Computed values

HSE06 gives coesite (SiO2) (C2/c) (-0.8% uniaxial strain along [001]) a lattice constant a of 7.179 Å, a lattice constant b of 12.45 Å, a lattice constant c of 7.126 Å, a density of 2.883 g/cm³, a mean distance to the nearest neighbour of 1.610 Å and a shortest distance from Si to its first shell of neighbours of 1.601 Å. Experimentally, SiO2 (moganite, monoclinic I2/a, C2/c) has a = 8.711, b = 4.864, c = 10.714 Å (100 K, synchrotron X-ray powder diffraction, on the paper's own axes). Experimentally, unstrained SiO2 (α tridymite, C2/c) has a density of 2270 kg/m³.
r²SCAN gives In₂Al₄PSb₅ (Cm) a lattice constant a of 22.71 Å, a lattice constant b of 4.384 Å, a lattice constant c of 7.596 Å, a density of 4.554 g/cm³, a mean distance to the nearest neighbour of 2.603 Å and a β of the conventional cell of 109.5 °.
r²SCAN gives CoPtPd₂Si₅ (P3m1) (ε_[0001] = -3%, uniaxial) a lattice constant a of 3.781 Å, a lattice constant c of 11.00 Å, a density of 7.401 g/cm³, a mean distance to the nearest neighbour of 2.340 Å, a shortest distance from Co to its first shell of neighbours of 2.136 Å and a longest distance from Co to its first shell of neighbours of 2.622 Å.
r²SCAN predicts that CoNiSi₂ (Pmc2₁) (ε_biax = -0.5% in the (001) plane) has a lattice constant a of 3.102 Å, a lattice constant b of 5.746 Å, a lattice constant c of 5.202 Å, a density of 6.226 g/cm³, a mean distance to the nearest neighbour of 2.256 Å and a shortest distance from Si to its first shell of neighbours of 2.242 Å.
r²SCAN gives MgLa₂CoC (P4/mmm) (pressurized to 2 GPa) a lattice constant a of 5.424 Å, a lattice constant c of 3.633 Å, a density of 5.795 g/cm³, a mean distance to the nearest neighbour of 2.464 Å, a shortest distance from Mg to its first shell of neighbours of 3.264 Å and a longest distance from Mg to its first shell of neighbours of 4.244 Å.
r²SCAN predicts that Ti₃NbAl₁₂ (Im3̄m) has a lattice constant a of 7.917 Å, a density of 3.750 g/cm³ and a mean distance to the nearest neighbour of 2.786 Å.
r²SCAN gives HgPbZn₂Te₄ (C2/m) a lattice constant a of 14.35 Å, a lattice constant b of 4.228 Å, a lattice constant c of 7.292 Å, a density of 7.986 g/cm³, a mean distance to the nearest neighbour of 2.925 Å and a β of the conventional cell of 99.70 °.
r²SCAN+D3(BJ) predicts that ZrSnPtSe₃Te₃ (Cm) (ε_biax = +1.6% in the (100) plane) has a lattice constant a of 36.89 Å, a lattice constant b of 3.948 Å, a lattice constant c of 6.823 Å, a density of 6.970 g/cm³, a mean distance to the nearest neighbour of 2.701 Å and a shortest distance from Pt to its first shell of neighbours of 2.529 Å.
r²SCAN predicts that InAl3B2N6 (P3m1) (at 10 GPa) has a lattice constant a of 2.961 Å, a lattice constant c of 14.71 Å, a density of 4.479 g/cm³, a mean distance to the nearest neighbour of 1.723 Å and a mean distance from the In site to its 4 nearest neighbours of 2.043 Å.
r²SCAN predicts that Hg₆S₄SeTe (P3m1) (ε_[112̄0] = -1%, uniaxial) has a lattice constant a of 4.308 Å, a lattice constant c of 21.21 Å, a density of 7.556 g/cm³, a mean distance to the nearest neighbour of 2.598 Å, a shortest distance from Se to its first shell of neighbours of 2.659 Å and a longest distance from Se to its first shell of neighbours of 2.688 Å.
r²SCAN gives In₅P₂Bi₂Sb (C2) (ε_biax = -1.5% in the (001) plane) a lattice constant a of 13.95 Å, a lattice constant b of 6.281 Å, a lattice constant c of 9.972 Å, a density of 6.173 g/cm³, a mean distance to the nearest neighbour of 2.655 Å and a shortest distance from Sb to its first shell of neighbours of 2.811 Å.
r²SCAN+D3(BJ) gives C₄H₈Cl₂N₈Zn (P2₁/c) (pressurized to 1.5 GPa) a lattice constant a of 4.797 Å, a lattice constant b of 13.70 Å, a lattice constant c of 14.73 Å, a density of 2.088 g/cm³, a mean distance to the nearest neighbour of 1.236 Å and a shortest distance from Cl to its first shell of neighbours of 2.226 Å. Measurements on C4H8Cl2N8Zn (P21/c) find a = 4.931, b = 14.616, c = 15.503 Å (single crystal, 293 K, single-crystal X-ray diffraction, on the paper's own axes).
PBEsol gives Pd₆CoAl₂ (Fmmm) (ε_biax = +1% in the (001) plane) a lattice constant a of 4.026 Å, a lattice constant b of 10.51 Å, a lattice constant c of 11.87 Å, a density of 9.936 g/cm³, a mean distance to the nearest neighbour of 2.540 Å and a shortest distance from Al to its first shell of neighbours of 2.508 Å.
r²SCAN gives TaNbMn₂Ni₄ (P4/mmm) (ε_[001] = +1%, uniaxial) a lattice constant a of 3.672 Å, a lattice constant c of 7.572 Å, a density of 10.06 g/cm³, a mean distance to the nearest neighbour of 2.596 Å, a shortest distance from Ni to its first shell of neighbours of 2.596 Å and a longest distance from Ni to its first shell of neighbours of 2.646 Å.
r²SCAN predicts that LaY₂RhPd₂Al₃ (Amm2) (ε_[001] = -3%, uniaxial) has a lattice constant a of 4.195 Å, a lattice constant b of 12.32 Å, a lattice constant c of 7.030 Å, a density of 6.518 g/cm³, a mean distance to the nearest neighbour of 2.752 Å and a shortest distance from La to its first shell of neighbours of 2.953 Å.
HSE06+D3 predicts that C14H14Cl2N2O4Pt (C2/c) (at 4.5 GPa) has a lattice constant a of 12.92 Å, a lattice constant b of 7.916 Å, a lattice constant c of 13.12 Å, a density of 2.689 g/cm³, a mean distance to the nearest neighbour of 1.227 Å and a shortest distance from N to its first shell of neighbours of 1.336 Å. Measurements on C14H14Cl2N2O4Pt (C2/c) find a = 13.056, b = 8.203, c = 15.312 Å (single crystal, 150 K, single-crystal X-ray diffraction, on the paper's own axes).
PBEsol gives BeZnTe₂ (Pna2₁) a lattice constant a of 7.096 Å, a lattice constant b of 8.230 Å, a lattice constant c of 6.772 Å, a density of 5.535 g/cm³ and a mean distance to the nearest neighbour of 2.475 Å.
r²SCAN gives LaPdGa (P-6m2) a lattice constant a of 4.468 Å, a lattice constant c of 3.998 Å, a density of 7.570 g/cm³ and a mean distance to the nearest neighbour of 2.807 Å.
r²SCAN predicts that Ag6GeSO8 (I41/amd) (-1% biaxial strain in the (001) plane) has a lattice constant a of 6.909 Å, a lattice constant c of 18.53 Å, a density of 6.608 g/cm³, a mean distance to the nearest neighbour of 1.859 Å, a shortest distance from Ge to its first shell of neighbours of 1.765 Å and a longest distance from Ge to its first shell of neighbours of 1.765 Å. In experiments on unstrained Ag6GeSO8 (I41/amd), a = 7.149, c = 18.063 Å (diffraction).
r²SCAN predicts that Ga₈P₃Sb₅ (P3m1) has a lattice constant a of 4.147 Å, a lattice constant c of 27.40 Å, a density of 5.126 g/cm³ and a mean distance to the nearest neighbour of 2.496 Å.
r²SCAN gives In₄GaSb₂As₃ (Cm) (ε_biax = +1% in the (100) plane) a lattice constant a of 22.64 Å, a lattice constant b of 4.431 Å, a lattice constant c of 6.269 Å, a density of 5.476 g/cm³, a mean distance to the nearest neighbour of 2.620 Å and a shortest distance from Sb to its first shell of neighbours of 2.665 Å.
HSE06 predicts that wolframite-type indium tantalate (ε_biax = -1% in the (001) plane) has a lattice constant a of 4.791 Å, a lattice constant b of 5.746 Å, a lattice constant c of 5.214 Å, a density of 8.326 g/cm³, a mean distance to the nearest neighbour of 1.958 Å and a shortest distance from O to its first shell of neighbours of 1.885 Å. Experiment gives InTaO4 (P2/c) a = 4.832 Å (powder XRD, on the paper's own axes).
rev-vdW-DF2 predicts that PbMoSe3Te (Pm) has a lattice constant a of 6.436 Å, a lattice constant b of 3.577 Å, a lattice constant c of 7.208 Å, a density of 7.176 g/cm³, a mean distance to the nearest neighbour of 2.627 Å and a β of the conventional cell of 111.4 °.
r²SCAN predicts that NbRu₅Al₄ (P4/mmm) (pressurized to 3 GPa) has a lattice constant a of 3.032 Å, a lattice constant c of 14.88 Å, a density of 8.576 g/cm³, a mean distance to the nearest neighbour of 2.594 Å, a shortest distance from Al to its first shell of neighbours of 2.554 Å and a longest distance from Al to its first shell of neighbours of 3.113 Å.